At the DFT (PBEsol) level, NaAg2AuS2 (C2/m) (remark: doubtful: it relaxed to a cell whose proportions differ from the given one's by over 8%) shows an atomic volume of 23.9 Å^3/atom. According to r2SCAN meta-GGA, Cu3Sn (I4/mmm) has an atomic volume of 14.0 Å^3/atom. In experiments on Cu3Sn (Cmcm), the volume is 14.29 Å³/atom (293 K, diffraction). At the r²SCAN+D3(BJ) level, diantimony trioxide (P21/c) ((010) biaxial strain, ε = -1.2%) (remark: doubtful: it relaxed to a cell whose proportions differ from the given one's by over 8%) shows an atomic volume of 17.4 Å^3/atom. In the lab, unstrained Sb2O3 (Fd-3m) shows a volume of 17.10 Å³/atom (diffraction). According to DFT (PBEsol), PdInBi (P63mc) has an atomic volume of 23.8 Å^3/atom. According to DFT (PBEsol), dhcp palladium (+0.8% uniaxial strain parallel to [11-20]) has an atomic volume of 14.6 Å^3/atom. When unstrained Pd (Fm-3m) is measured, the volume is 14.71 Å³/atom (diffraction). According to HSE06 hybrid DFT, Au2AgIn2Sn (P-4m2) ((001) biaxial strain, ε = -2.25%) has an atomic volume of 23.1 Å^3/atom. At the HSE06 hybrid DFT level, NiCuAl (Cmcm) ((010) biaxial strain, ε = -2.4%) shows an atomic volume of 11.5 Å^3/atom. At the WC level, VFe3 (Pm-3m) (remark: doubtful) shows an atomic volume of 10.9 Å^3/atom. According to DFT (PBEsol), Na2CaSbH (P4/mmm) has an atomic volume of 21.2 Å^3/atom. According to GAM, NiCuPb2 (P-3m1) has an atomic volume of 22.2 Å^3/atom. At the HSE06+D3(BJ) level, tetraarsenic triselenide (R-3m) (at 1.5 gigapascals) shows an atomic volume of 20.5 Å^3/atom. According to rev-vdW-DF2, HfTe2 (P63mc) (-2% biaxial strain in the (0001) plane) has an atomic volume of 29.6 Å^3/atom. According to BEEF-vdW, zinc silicon nitride (I-42d) ((001) biaxial strain, ε = +2.4%) has an atomic volume of 10.8 Å^3/atom. According to DFT-LDA, Cd2HgZnTe4 (Pmm2) has an atomic volume of 32.0 Å^3/atom. At the SOGGA level, EuAgSeF (P4/nmm) (+3% uniaxial strain parallel to [110]) shows an atomic volume of 18.6 Å^3/atom. Experiment gives unstrained EuAgSeF (P4/nmm) a volume of 19.89 Å³/atom (293 K, diffraction). At the DFT (PBEsol) level, Sc3Al2AgSe8 (R3m) shows an atomic volume of 23.3 Å^3/atom.